Calculated properties

ordered Mg0.5Zn0.5S in Pmc2_1 by DFT (PBEsol) => average volume per atom 21 Å^3/atom
europium dichloride in Pnma by DFT (r2SCAN) => average volume per atom 25 Å^3/atom
Au3SnBi3 in R-3 by DFT (PBEsol) => average volume per atom 25 Å^3/atom
LiLaSn2 in Cmcm by DFT (PBEsol) => average volume per atom 24 Å^3/atom
Bi2Si3S9 in P6_3/m by DFT (PBEsol) => average volume per atom 26 Å^3/atom
CaZnO2 in Pmmn by DFT (PBEsol) => average volume per atom 12 Å^3/atom
Be2HgZnTe4 in Cm by MACE-MPA-0+D3(BJ) (machine-learned potential) => average volume per atom 27 Å^3/atom
InCuHfS3 in P2_1/m by PET-OMat-S (machine-learned potential) => average volume per atom 22 Å^3/atom
Zr4AlC2Sb in P-6m2 by DFT (r2SCAN) => average volume per atom 18 Å^3/atom
MgNi2Pd2Ag4 in Immm by BEEF-vdW => average volume per atom 16 Å^3/atom
LaLuCu2O6 in R32 by BEEF-vdW => average volume per atom 12 Å^3/atom
hafnium disilicide in P2_1/m by DFT (PBEsol) => average volume per atom 16 Å^3/atom; vs lab value: HfSi2 (Cmcm): volume 16.23 Å³/atom (diffraction)
IrRhCoAl3 in P4mm by r2SCAN+rVV10 => average volume per atom 13 Å^3/atom
FeIr2 in C2/m by MACE-MPA-0 (machine-learned potential) (remark: not the ground state) => average volume per atom 14 Å^3/atom
antifluorite dimagnesium carbide by BEEF-vdW => average volume per atom 14 Å^3/atom
Pb2Si in Fm-3m by DFT (PBEsol) => average volume per atom 29 Å^3/atom
IrPtTe6 in R-3 by DFT (r2SCAN) => average volume per atom 26 Å^3/atom
SrCa2Zn8Ga in R-3m by DFT (r2SCAN) => average volume per atom 19 Å^3/atom
Ca2AsH in P4/nmm by hybrid DFT (HSE06) => average volume per atom 20 Å^3/atom
Zr5Te4 in I4/m by DFT (PBEsol) => average volume per atom 24 Å^3/atom; vs lab value: volume 24.74 Å³/atom (293 K, diffraction)
Nb2Ni7 in C2/m by SevenNet-l3i5 (machine-learned potential) => average volume per atom 12 Å^3/atom
HfAuZn4 in P6/mmm by DFT (r2SCAN) => average volume per atom 16 Å^3/atom
NiPd3Au3Al in C2/c by DFT (PBEsol) => average volume per atom 15 Å^3/atom
MnAgZn in P4/nmm by DFT (r2SCAN) => average volume per atom 14 Å^3/atom